Hf2ZrS6 (space group P-3m1), -2.25% biaxial strain in the (0001) plane by PBE+D3(BJ) -> lattice constant a 3.529 Å, lattice constant c 17.36 Å, density 5.680 g/cm³, mean distance to the nearest neighbour 2.526 Å, shortest distance from Hf to its first shell of neighbours 2.521 Å, longest distance from Hf to its first shell of neighbours 2.521 Å
Gd2AuSi3 (space group Fmmm) by PBE+U -> lattice constant a 8.224 Å, lattice constant b 8.370 Å, lattice constant c 14.25 Å
CuInCl4 (space group P2/m), at 2 GPa by PBE+D3(BJ) -> lattice constant a 5.495 Å, lattice constant b 3.684 Å, lattice constant c 6.265 Å, density 4.193 g/cm³, mean distance to the nearest neighbour 2.497 Å, shortest distance from Cu to its first shell of neighbours 2.507 Å
Mo4SSeTe6 (space group Pm), +0.75% [010] uniaxial strain by rev-vdW-DF2 -> lattice constant a 5.967 Å, lattice constant b 3.483 Å, lattice constant c 13.85 Å, density 7.274 g/cm³, mean distance to the nearest neighbour 2.606 Å, shortest distance from S to its first shell of neighbours 2.414 Å
Nb2W5 (space group C2/m), -1.5% isotropic strain within the (010) plane by PBEsol -> lattice constant a 9.403 Å, lattice constant b 4.564 Å, lattice constant c 5.201 Å, density 16.53 g/cm³, mean distance to the nearest neighbour 2.706 Å, shortest distance from Nb to its first shell of neighbours 2.716 Å
hexagonal InGaO3 by PBEsol -> lattice constant a 3.327 Å, lattice constant c 12.04 Å, density 6.688 g/cm³, mean distance to the nearest neighbour 1.990 Å; vs experiment: a = 3.31, c = 12.039 Å (diffraction)
CaCd2P2 (space group P-3m1), under an applied pressure of 6 GPa by PBEsol -> lattice constant a 4.160 Å, lattice constant c 6.684 Å, density 5.419 g/cm³, mean distance to the nearest neighbour 2.613 Å, shortest distance from Cd to its first shell of neighbours 2.552 Å, longest distance from Cd to its first shell of neighbours 3.034 Å; vs experiment: CaCd2P2 (CaAl2Si2 type, P-3m1) at ambient pressure: density 4.87 g/cm³ (X-ray density, X-ray diffraction); CaCd2P2 (P-3m1) at ambient pressure: a = 4.277, c = 7.031 Å (diffraction)
Mo4S5Se3 (space group P3m1) by PBE+D3(BJ) -> lattice constant a 3.195 Å, lattice constant c 24.66 Å, density 5.948 g/cm³, mean distance to the nearest neighbour 2.443 Å
HfZrSi2O8 (space group I-4m2), +1% [001] uniaxial strain by PBE -> lattice constant a 6.640 Å, lattice constant c 6.077 Å, density 5.626 g/cm³, mean distance to the nearest neighbour 1.725 Å, shortest distance from Hf to its first shell of neighbours 2.136 Å, longest distance from Hf to its first shell of neighbours 2.291 Å
NiAl2 (space group I4/mmm) by PBEsol -> lattice constant a 3.145 Å, lattice constant c 7.972 Å, density 4.745 g/cm³, mean distance to the nearest neighbour 2.527 Å, shortest distance from Al to its first shell of neighbours 2.514 Å, longest distance from Al to its first shell of neighbours 2.729 Å
ScInGa2O6 (space group R3), +0.75% isotropic strain within the (0001) plane by PBE -> lattice constant a 5.292 Å, lattice constant c 14.13 Å, density 5.743 g/cm³, mean distance to the nearest neighbour 2.009 Å, shortest distance from Sc to its first shell of neighbours 2.075 Å, longest distance from Sc to its first shell of neighbours 2.225 Å
rhombohedral Bi (space group R-3m) by PBE -> lattice constant a 4.591 Å, lattice constant c 12.10 Å, density 9.431 g/cm³, mean distance to the nearest neighbour 3.111 Å; vs experiment: a = 4.546, c = 11.862 Å (rhombohedral, 298 K, hexagonal axes), density 9.8 g/cm³ (A7, 293 K)
Ge2SiN4 (space group Cc), +2.4% isotropic strain within the (001) plane by PBEsol -> lattice constant a 6.890 Å, lattice constant b 9.675 Å, lattice constant c 5.777 Å, density 4.920 g/cm³, mean distance to the nearest neighbour 1.794 Å, shortest distance from Ge to its first shell of neighbours 1.827 Å
ZnSnAsSb (space group R3m), +2% [1-100] uniaxial strain by PBEsol -> lattice constant a 4.315 Å, lattice constant c 21.11 Å, density 5.649 g/cm³, mean distance to the nearest neighbour 2.586 Å, shortest distance from As to its first shell of neighbours 2.492 Å, longest distance from As to its first shell of neighbours 2.593 Å
wurtzite CdTe by PBE -> lattice constant a 4.682 Å, lattice constant c 7.677 Å, density 5.469 g/cm³, mean distance to the nearest neighbour 2.870 Å; vs experiment: a = 4.572 Å (wurtzite), density 5.9 g/cm³ (wurtzite, 300 K)
FePtPdNi (space group Pmmm), -3.6% isotropic strain within the (001) plane by PBE -> lattice constant a 3.541 Å, lattice constant b 3.705 Å, lattice constant c 4.022 Å, density 13.09 g/cm³, mean distance to the nearest neighbour 2.562 Å, shortest distance from Pd to its first shell of neighbours 2.562 Å
ReSSe (space group P63mc), at 2 GPa by PBE+D3(BJ) -> lattice constant a 3.107 Å, lattice constant c 12.39 Å, density 9.528 g/cm³, mean distance to the nearest neighbour 2.433 Å, shortest distance from Se to its first shell of neighbours 2.573 Å, longest distance from Se to its first shell of neighbours 2.573 Å
W4Mo2Ir3Ag3 (space group Pm), -3% isotropic strain within the (001) plane by r2SCAN -> lattice constant a 4.795 Å, lattice constant b 4.373 Å, lattice constant c 8.592 Å, density 16.84 g/cm³, mean distance to the nearest neighbour 2.693 Å, shortest distance from Ag to its first shell of neighbours 2.702 Å
Ni3Ag3Sn2 (space group P-4m2), -3% isotropic strain within the (110) plane by PBE -> lattice constant a 4.390 Å, lattice constant c 6.609 Å, density 9.645 g/cm³, mean distance to the nearest neighbour 2.705 Å, shortest distance from Ag to its first shell of neighbours 2.710 Å, longest distance from Ag to its first shell of neighbours 3.304 Å
InAlP2 (space group P3m1), -1% isotropic strain within the (11-20) plane by PBEsol -> lattice constant a 3.977 Å, lattice constant c 6.520 Å, density 3.755 g/cm³, mean distance to the nearest neighbour 2.399 Å, shortest distance from Al to its first shell of neighbours 2.352 Å, longest distance from Al to its first shell of neighbours 2.414 Å
NaMn3O6F (space group R-3) by PBE+U -> lattice constant a 8.901 Å, lattice constant c 10.29 Å
BaPtP (space group P2_13), -3% [111] uniaxial strain by PBEsol -> lattice constant a 6.502 Å, density 8.790 g/cm³, mean distance to the nearest neighbour 2.601 Å, shortest distance from P to its first shell of neighbours 2.333 Å, longest distance from P to its first shell of neighbours 2.357 Å, mean transverse strain 0.970 %; vs experiment: unstrained BaPtP (cubic LaIrSi-type, P213): a = 6.533 Å (300 K, powder X-ray diffraction)
TiS2 (space group I-42d), under an applied pressure of 1.5 GPa by PBEsol -> lattice constant a 5.199 Å, lattice constant c 9.929 Å, density 2.771 g/cm³, mean distance to the nearest neighbour 2.253 Å, shortest distance from Ti to its first shell of neighbours 2.253 Å, longest distance from Ti to its first shell of neighbours 2.253 Å; vs experiment: TiS2 (C6, P-3m1) at ambient pressure: density 3.27 g/cm³
W3Mo (space group R-3m), +2% isotropic strain within the (0001) plane by r2SCAN -> lattice constant a 9.140 Å, lattice constant c 2.703 Å, density 16.50 g/cm³, mean distance to the nearest neighbour 2.703 Å, shortest distance from W to its first shell of neighbours 2.703 Å, longest distance from W to its first shell of neighbours 2.788 Å